Calculated properties

PET-MAD-S 1.6 (machine-learned potential) run on Ca₃NF₃ [Pm3̄m, cubic] finished: E_f = -3.13 eV per atom
MS2 run on LN (LiNbO₃) [P4/mbm, tetragonal] (remark: doubtful: it includes the strain energy of another functional's geometry) finished: E_f = -2.46 eV per atom [experiment: LiNbO3 (rhombohedral, R3c): formation enthalpy -1342 kJ/mol, or -2.782 eV/atom (powder, 298 K, oxide melt solution calorimetry with thermochemical cycle)]
r²SCAN+D3(BJ) run on NaSrIn3P4 [P-43m] finished: E_f = -0.42 eV per atom
GGA-PBE run on LiCuSn₂ [P3̄m1, trigonal] finished: E_f = -0.13 eV per atom
PBEsol+D3(BJ) run on zinc-blende InSb [F-43m] finished: E_f = 0.00 eV per atom [experiment: formation enthalpy -31.13 kJ/mol (298 K)]
GGA-PBEsol run on Pb₂Nb₂O₇ [Fd3̄m, cubic] (remark: doubtful: it includes the strain energy of another functional's geometry) finished: E_f = -2.19 eV per atom
SevenNet-l3i5 (machine-learned potential) run on Nb4Se3 [R-3m] (remark: doubtful: it includes the strain energy of another functional's geometry) finished: E_f = -0.35 eV per atom
PET-MAD-S 1.6 (machine-learned potential) run on Cu2NCl [C2] finished: E_f = 0.24 eV per atom
MACE-MPA-0 (machine-learned potential) run on MnNiTe2 [R-3m] finished: E_f = -0.08 eV per atom
PET-OMat-S+D3(BJ) (machine-learned potential) run on Al₄Se₃S [P3m1, trigonal] finished: E_f = -0.71 eV per atom
GGA-PBE run on SnHf₂SiO₈ [Cmm2, orthorhombic] (remark: doubtful: it includes the strain energy of another functional's geometry) finished: E_f = -2.68 eV per atom
GGA-PBE run on InScSbI [P-6m2] (remark: doubtful: it includes the strain energy of another functional's geometry) finished: E_f = -0.47 eV per atom